Simulation summary

[HSE] RuNi₃ (space group I4/mmm, No. 139): compression modulus = 253 GPa
[PET-OMAD-S (machine-learned potential)] TaW₂B₆ (space group R3̄m, No. 166), ε_[112̄0] = -1%, uniaxial: ΔE vs. the undeformed cell = 1.248 meV/atom, tension-positive uniaxial stress = -4.538 GPa
[r²SCANh] InGaN₂ (space group R3̄m, No. 166), +0.8% isotropic strain within the (101̄0) plane: computed Eg (direct) = 1.733 eV [measured: In0.5Ga0.5N (alloy, wurtzite, P63mc): band gap = 1.75 eV (film, 295 K, optical absorption)]
[r²SCAN] Sc₂IrPd (space group P4/mmm, No. 123): electronic density of states near the Fermi level (within about 0.2 eV) = 0.438 states/eV per atom, average band velocity magnitude at EF = 5.957 10⁵ m/s
[LDA] InGaAsP (space group Cc, No. 9): volume = 23.4 Å3/atom
[LDA] Li₂MgZnH₆ (space group R3, No. 146): computed energy band gap = 1.91 eV
[r²SCAN] NbMnRuIr (space group F4̄3m, No. 216), +0.5% isotropic strain within the (111) plane: lowest ω_opt(Γ) (< 0 if imaginary) = 176.4 cm-1
[r²SCAN] GaVO₄ (space group C2/m, No. 12): mean Ga-site bond distance (CN = 6) = 1.973 Å
[GGA-PBEsol] KAgB2O4 (space group Cm): E_f = -1.87 eV/atom
[GGA-PBEsol] Au₄BrCl₃ (space group Amm2, No. 38) (remark: doubtful): orientationally averaged effective hole mass (harmonic average) = 0.315 m0
[B1WC] wurtzite MgTe (space group P6₃mc, No. 186), (0001) in-plane biaxial strain of +3%, no out-of-plane cell relaxation: computed energy band gap = 3.00 eV [measured: unstrained MgTe (β, wurtzite, P63mc): band gap = 3.49 eV (direct)]
[GGA-PBEsol] Cs₃F₂Cl (space group P3̄m1, No. 164): modulus of rigidity (Hill average) = 9.10 GPa, Young's modulus E in the Hill approximation = 23.89 GPa, elastic stiffness c11 = 31.03 GPa, elastic stiffness c12 = 14.32 GPa, elastic stiffness c13 = 17.20 GPa
[evGW@r²SCAN] NaLiAu₂F₈ (space group C2/m, No. 12): computed energy band gap = 8.01 eV
[MACE-MPA-0+D3(BJ) (machine-learned potential)] ZnAl₂SnO₆ (space group P3̄m1, No. 164): lowest ω_opt(Γ) (< 0 if imaginary) = 61.79 cm-1
[MS2] Ta₂HfAl₉ (space group Fmmm, No. 69) (remark: doubtful: it includes the strain energy of another functional's geometry): E_f = -0.34 eV/atom
[LDA] Cd3ZnS2Te2 (space group P3m1), at 6 GPa: volume = 25.0 Å3/atom